When MgNiFe4O8 (R3m) is calculated with r2SCAN+U, the average volume per atom is 11 Å^3/atom.

We ran r2SCAN+U on NiF$_{3}$ (P2/m, no. 10) and found that its average volume per atom is 14 Å^3/atom.

We ran hybrid DFT (HSE06) on Ac2Cu2O5 (Pmmm) and found that its average volume per atom is 14 Å^3/atom.

We ran DFT (r2SCAN) on La2Fe2Co12Zn3 (R32) and found that its average volume per atom is 14 Å^3/atom.

When NaV2O4 (Pnma) is calculated with r2SCANh, the average volume per atom is 10 Å^3/atom. As measured, NaV2O4 (C2/c) has a volume of 11.58 Å³/atom (293 K, diffraction).

We ran DFT (PBE) on AuYbGe (P6$_{3}$/mmc, no. 194) and found that its average volume per atom is 22 Å^3/atom. Measurements on AuYbGe (Pnma) find a volume of 20.48 Å³/atom (diffraction).

When NbYCa$_{2}$O$_{6}$ (R3, no. 146) is calculated with r2SCANh, the average volume per atom is 13 Å^3/atom.

We ran r2SCAN+rVV10 on Zn$_{2}$Mg$_{2}$KAs$_{3}$ (R-3m, no. 166) and found that its average volume per atom is 23 Å^3/atom.

When PbPt$_{2}$K (R-3m, no. 166) is calculated with r2SCAN+rVV10, the average volume per atom is 27 Å^3/atom.

When Co$_{2}$O$_{5}$S (I4$_{1}$/amd, no. 141) is calculated with r2SCAN+rVV10, the average volume per atom is 11 Å^3/atom.

When HgAs2O6 (P-31m) is calculated with DFT (PBE), the average volume per atom is 12 Å^3/atom. When HgAs2O6 (P-31m) is measured, the volume is 11.28 Å³/atom (293 K, diffraction).

We ran DFT (r2SCAN) on AuPt$_{3}$Gd$_{2}$Ge$_{4}$ (P-4m2, no. 115) and found that its average volume per atom is 19 Å^3/atom.

When YCa$_{2}$F$_{7}$ (P-1, no. 2) is calculated with DFT (PBEsol), the average volume per atom is 12 Å^3/atom.

When MnO$_{2}$ (R-3m, no. 166) is calculated with DFT (r2SCAN), the average volume per atom is 11 Å^3/atom. Measurements on MnO2 (P42/mnm) find a volume of 9.30 Å³/atom (diffraction).

When CeAu4Ga2 (I4/mmm) is calculated with DFT (r2SCAN), the average volume per atom is 19 Å^3/atom.

When K2BaGeS4 (Cc) is calculated with DFT (PBE), the average volume per atom is 29 Å^3/atom.